formula, symmetry, case, method, remark, result, observed
B2 LaTl, -, -, GGA-PBEsol, without LO-TO splitting, ω_max(Γ) 76 1/cm, -
Ga2NP, P3m1, -, GGA-PBEsol, -, ΔE_f -0.24 eV atom⁻¹, -
face-centered cubic Au, -, at 3 GPa, PET-OMAD-S (machine-learned potential), -, compression modulus 177 GPa, Au (Fm-3m) at ambient pressure: bulk modulus = 167 GPa
face-centered cubic Sr, -, -, GGA-PBEsol, -, VRH shear modulus G 6.45 GPa; polycrystalline Young's modulus (Hill) 16.53 GPa; elastic stiffness c11 15.81 GPa; elastic stiffness c12 10.96 GPa; elastic stiffness c44 12.12 GPa; ν_H 0.281, "shear modulus = 6.03 GPa (α (A1), 298 K), Young's modulus = 15.7 GPa (fcc, 300 K, annealed), C11 = 14.7 GPa (single crystal, 298 K), C12 = 12.04 GPa (from measured phonon spectra), C44 = 9.9 GPa (from measured phonon spectra), Poisson's ratio = 0.28 (fcc, polycrystal)"
TaWMo2, Fm-3m, -, r²SCAN, -, bulk resistivity at room temperature 4.6 micro-ohm cm, -
Si2GeSn, Pmm2, -, rev-vdW-DF2, -, atomic volume 24.8 Å³ per atom, -
hexagonal CdS, -, at 2 GPa, GGA-PBEsol, -, lattice constant a 4.088 Å; cell length c 6.655 Å; ρ 4.981 g/cm3; nearest-neighbor distance averaged over all atoms 2.500 Å; minimum distance from S to its nearest neighbors 2.500 Å; longest S–neighbour distance in the first coordination sphere 2.505 Å, "CdS (P63mc) at ambient pressure: a = 5.83 Å; CdS (greenockite, hexagonal, P63mc) at ambient pressure: density = 4.82 g/cm³"
Ca3Pb, Pm-3m, -, WC, doubtful, mean density of states in a window of roughly ±0.4 eV centred on E_F 0.360 states/eV per atom, -